formula & space group & functional & remark & highest zone-center phonon frequency [cm⁻¹] & observed \\
\hline
Ag3Cu2 & P4/mmm & EAM (force field) & without LO-TO splitting & 238 & - \\
BaAgCuSb$_2$ & P4/nmm, No. 129 & PBEsol & without LO-TO splitting & 179 & - \\
Sc$_2$CrF$_8$ & C2/m, No. 12 & PET-OMat-S (machine-learned potential) & without LO-TO splitting & 582 & - \\
Ti$_2$NiAs & P2$_1$/m, No. 11 & MACE-MPA-0 (machine-learned potential) & without LO-TO splitting & 228 & - \\
HfNbCS & P-6m2 & PET-OMat-S (machine-learned potential) & without LO-TO splitting & 622 & - \\
Ir$_2$CuAl$_4$ & R-3m, No. 166 & MACE-MPA-0 (machine-learned potential) & without LO-TO splitting & 336 & - \\
Mo$_2$IrCo & P4/mmm, No. 123 & PBEsol & without LO-TO splitting & 247 & - \\
CsHgFCl$_2$ & P2$_1$/m, No. 11 & SevenNet-l3i5 (machine-learned potential) & without LO-TO splitting & 399 & - \\
Co2Cu5 & I4/mmm & PBEsol & without LO-TO splitting & 282 & - \\
Ti$_8$Ta & I4/mmm, No. 139 & MACE-MPA-0 (machine-learned potential) & doubtful: it relaxed to a cell whose proportions differ from the given one's by over 8%; without LO-TO splitting & 178 & - \\
PdCu$_2$Sn$_2$ & P-6m2, No. 187 & PBEsol & without LO-TO splitting & 231 & - \\
MnPd$_3$Ga$_2$ & P4/mmm, No. 123 & PBEsol & without LO-TO splitting & 225 & - \\
In6P2As3Sb & P2/m & r2SCAN & without LO-TO splitting & 213 & - \\
Sb$_2$Te$_5$ & C2/m, No. 12 & r2SCAN+D3(BJ) & without LO-TO splitting & 186 & - \\
RuPtNi$_2$ & I-4m2, No. 119 & MACE-MPA-0 (machine-learned potential) & without LO-TO splitting & 215 & - \\
MnHfSb2 & P-3m1 & PBEsol & without LO-TO splitting & 219 & - \\
Hf$_4$NO & P2$_1$/c, No. 14 & PBEsol & without LO-TO splitting & 541 & - \\
TiCoGe & P6$_3$mc, No. 186 & PBEsol & without LO-TO splitting & 285 & - \\
Mo$_2$Co$_3$Si$_4$ & Imm2, No. 44 & SevenNet-l3i5 (machine-learned potential) & without LO-TO splitting & 379 & - \\
Ga$_5$P$_3$Sb$_2$ & Imm2, No. 44 & PBEsol & without LO-TO splitting & 368 & - \\
Nb$_3$WMo$_2$ & Cm, No. 8 & PBEsol & without LO-TO splitting & 258 & - \\
Sb2Te3 & Fdd2 & r2SCAN & doubtful: it relaxed to a cell whose proportions differ from the given one's by over 8%; without LO-TO splitting & 165 & Sb2Te3 (rhombohedral, R-3m): highest zone-centre phonon 165 cm⁻¹ (Raman spectroscopy) \\
FeCo2Ni4 & R3m & PBEsol & without LO-TO splitting & 305 & - \\
Ti$_3$V$_2$C$_5$ & C2/m, No. 12 & PET-OMAD-S (machine-learned potential) & without LO-TO splitting & 679 & - \\